La4InSbS9 (P41212): calculated and measured properties

### Band gap
| source | value | notes |
|---|---|---|
| lab | 2.07 eV | optical gap |
| r²SCAN+D3 | 2.62 eV | calculated |
| r²SCAN | 2.66 eV | calculated |
| PBE0 | 3.91 eV | calculated |
| r²SCAN0, on the r²SCAN structure | 4.15 eV | calculated |
| revPBE | 2.32 eV | calculated |
| revPBE+D3 | 2.19 eV | calculated |
| HSE | 3.21 eV | calculated |
| HSE06, corrected for spin-orbit coupling | 3.17 eV | calculated |
| r²SCAN, corrected for spin-orbit coupling | 2.60 eV | calculated |
| r²SCANh | 3.27 eV | calculated |
| GGA-PBEsol | 2.12 eV | calculated |
| LDA | 2.03 eV | calculated |
| BLYP | 2.20 eV | calculated |
| GGA-PBE | 2.26 eV | calculated |

### Lattice constant c
| source | value | notes |
|---|---|---|
| lab | 28.312 Å | 293 K, diffraction |
| r²SCAN+D4 | 28.33 Å | calculated |
| GGA-PBE | 28.45 Å | calculated |
| HSE | 28.29 Å | calculated |
| LDA | 27.85 Å | calculated |
| PBE0 | 28.3 Å | calculated |
| revPBE | 28.64 Å | calculated |
| PBE+D3 | 28.16 Å | calculated |
| r²SCAN0 | 28.32 Å | calculated |
| r²SCAN+D3 | 28.28 Å | calculated |
| revPBE+D3 | 28.08 Å | calculated |
| r²SCAN | 28.41 Å | calculated |
| BLYP | 28.95 Å | calculated |
| GGA-PBEsol | 28.05 Å | calculated |
| HSEsol | 28.05 Å | calculated |

### Lattice constant a
| source | value | notes |
|---|---|---|
| lab | 10.273 Å | 293 K, diffraction |
| r²SCAN0 | 10.35 Å | calculated |
| BLYP | 10.72 Å | calculated |
| r²SCAN+rVV10 | 10.28 Å | calculated |
| PBE0 | 10.35 Å | calculated |
| r²SCAN | 10.36 Å | calculated |
| GGA-PBE | 10.39 Å | calculated |
| HSE | 10.36 Å | calculated |
| HSE06+D3 | 10.12 Å | calculated |
| PBE+D3 | 10.19 Å | calculated |
| HSEsol | 10.22 Å | calculated |
| LDA | 10.07 Å | calculated |
| revPBE+D3 | 10.12 Å | calculated |
| r²SCAN+D4 | 10.3 Å | calculated |
| GGA-PBEsol | 10.17 Å | calculated |

### Volume
| source | value | notes |
|---|---|---|
| lab | 24.90 Å³/atom | 293 K, diffraction |
| r²SCANh | 25.37 Å³/atom | calculated |
| r²SCAN | 25.41 Å³/atom | calculated |
| GGA-PBE | 25.58 Å³/atom | calculated |
| LDA | 23.52 Å³/atom | calculated |
| r²SCAN0 | 25.28 Å³/atom | calculated |
| HSEsol | 24.39 Å³/atom | calculated |
| revPBE | 26.39 Å³/atom | calculated |
| GGA-PBEsol | 24.18 Å³/atom | calculated |
| PBE0 | 25.26 Å³/atom | calculated |
| BLYP | 27.71 Å³/atom | calculated |
| r²SCAN+rVV10 | 24.94 Å³/atom | calculated |
| HSE | 25.28 Å³/atom | calculated |
| r²SCAN+D3 | 24.9 Å³/atom | calculated |
| RPBE | 26.73 Å³/atom | calculated |